| Crystal | Symmetry | Method | Volume [Å³/atom] | experiment |
|---|---|---|---|---|
| rhombohedral CdZnS2 | R3m | Stillinger-Weber (force field) | 22.1 | - |
| CsCl-type CrFe | - | MEAM (force field) | 11.8 | - |
| hexagonal Sn2GeSi3C6 | P-62m | LDA | 15.7 | - |
| orthorhombic Pb3ZrSn2O9 | Amm2 | LDA | 13.6 | - |
| tetragonal H4Pb2CuO4Cl2 | P4mm | PBEsol | 14.3 | volume = 14.63 Å³/atom (diffraction) |
| rhombohedral Cd2Zn2Te3Se | R3m | Stillinger-Weber (force field) | 29.6 | - |
| D022 VAl3 | I4/mmm | PBEsol | 14.5 | - |
| monoclinic Bi2Sb2STe3Se2 | Pm | PET-OMAD-S+D3(BJ) (machine-learned potential) | 27.9 | - |
| In2Ga3P2Sb3 | Imm2 | PBEsol | 27.0 | - |
| monoclinic Sn2SSe3 | Pm | PBE+D3(BJ) | 24.8 | - |
| cubic Li8Se3S | Pm-3m | PBE | 17.5 | - |
| monoclinic GeSi3 | P2/m | PBEsol | 20.6 | - |
| zinc-blende BP | F-43m | PBEsol | 11.6 | volume = 11.68 Å³/atom (diffraction) |
| orthorhombic HfTaNbTiO8 | Cmm2 | PBE | 12.0 | - |
| orthorhombic ZrNbP | Pnma | SevenNet-0 (machine-learned potential) | 17.3 | volume = 17.08 Å³/atom (diffraction) |
| orthorhombic Y2Re4SiGeC2 | Amm2 | PBE | 16.0 | - |
| monoclinic Hf2CN | C2/m | PBE | 12.2 | - |
| tetragonal NbSiC2 | P-4m2 | PBEsol | 12.2 | - |
| La2Br5Cl | Pm | PBEsol | 29.5 | - |
| orthorhombic MoFe2B4 | Immm | CHGNet 0.3.0 (machine-learned potential) | 8.3 | volume = 8.47 Å³/atom (diffraction) |
| ThSi2-type BaGe2 | I41/amd | PBEsol | 27.3 | volume = 27.93 Å³/atom (diffraction) |
| CoPtNi6Si8 | Pm | r²SCAN | 12.3 | - |
| α-SnO | P4/nmm | LDA | 16.9 | volume = 18.13 Å³/atom (296 K, diffraction) |
| orthorhombic BaSrZrRuO6 | Pmmm | MACE-MPA-0 (machine-learned potential) | 14.1 | - |
| RhCo | R-3m | PBE | 12.8 | - |
| InGaPAs | Cm | PBEsol | 23.9 | - |
| tetragonal In3GaTe4 | I-42m | PBEsol | 29.6 | - |
| monoclinic HfZrO4 | Pc | LDA | 10.8 | - |
| orthorhombic WMo3S8 | Pmm2 | rev-vdW-DF2 | 17.9 | - |
| orthorhombic Mo3Fe2CoB3 | Amm2 | PBEsol | 10.1 | - |
| tetragonal BaFe2PAs | I4mm | PET-OMat-S (machine-learned potential) | 19.2 | - |
| rhombohedral SbAs | R3m | LDA | 24.5 | SbAs (R-3m): volume = 25.35 Å³/atom (diffraction) |